Calculated properties

Cs$_{3}$MnF$_{7}$ [P4/mbm]
functional: DFT (r2SCAN)
largest atomic spin magnetic moment: 2.820 μ_B

HfSi (hafnium monosilicide) [Fm-3m]
functional: DFT (PBEsol)
theoretical density: 9.227 g cm⁻³
average nearest-neighbour interatomic distance: 2.649 Å
cell length a: 5.298 Å
⟨d⟩ from the Si site to its 6 NNs: 2.649 Å
lab value: HfSi (FeB type, Pnma): density 10.27 g/cm³

Ga$_{3}$As$_{2}$Bi [I-4m2]
functional: DFT (PBE)
shear modulus (VRH average): 27.98 GPa
aggregate Young's modulus Y (VRH): 70.62 GPa
elastic stiffness c11: 89.09 GPa
elastic stiffness c12: 25.28 GPa
elastic stiffness c13: 34.83 GPa
elastic stiffness c33: 77.05 GPa

PtPd$_{2}$NiSi$_{4}$ [P4mm], biaxial ε$_{∥}$ = -2.4%, (001) plane
functional: MACE-MPA-0 (machine-learned potential)
strain-induced change in total energy: 13.39 meV/atom
mean in-plane stress σ$_{∥}$ (positive = tensile): -6.637 GPa

ordered In$_{0.75}$Ga$_{0.25}$Se [I-42m], in the In$_{3}$GaTe$_{4}$ lattice
functional: DFT (PBE)
calculated smallest valence-to-conduction band gap at the same k-point: 0.517 eV

CdZn5O6 [P3m1], -1% biaxial strain in the (0001) plane
functional: DFT (PBE)
strain-induced change in total energy: 1.516 meV/atom
mean in-plane stress σ$_{∥}$ (positive = tensile): -1.883 GPa

ordered Si$_{0.25}$Ge$_{0.75}$O$_{2}$ [Immm], biaxial ε$_{∥}$ = -2%, (001) plane
functional: DFT-LDA
harmonic mean of the directional hole effective masses: 1.235 m_0
strain-induced change in total energy: 19.57 meV/atom
mean in-plane stress σ$_{∥}$ (positive = tensile): -17.70 GPa

K2TaNbO6 [P4/mmm], +0.5% biaxial strain in the (110) plane
functional: PET-MAD-S 1.6 (machine-learned potential)
remark: without LO-TO splitting
highest Γ-point phonon frequency: 717 1/cm

WMoS4 [P-6m2], +3.6% shear strain between [1-100] and [0001]
functional: PBE+D3(BJ)
average nearest-neighbour interatomic distance: 2.401 Å
smallest first-neighbour distance of tungsten: 2.405 Å
longest W bond length in the first coordination shell: 2.409 Å

2-manganese tetraphosphide
functional: DFT (PBEsol)
mean atomic volume: 14.2 Å^3/atom
lab value: volume 14.61 Å³/atom (diffraction)

AlB$_{3}$Sb$_{4}$ [P-6m2]
functional: PBE+D3(BJ)
mean atomic volume: 24.2 Å^3/atom

manganese titanate-I
functional: PBE+U
calculated band gap: 2.79 eV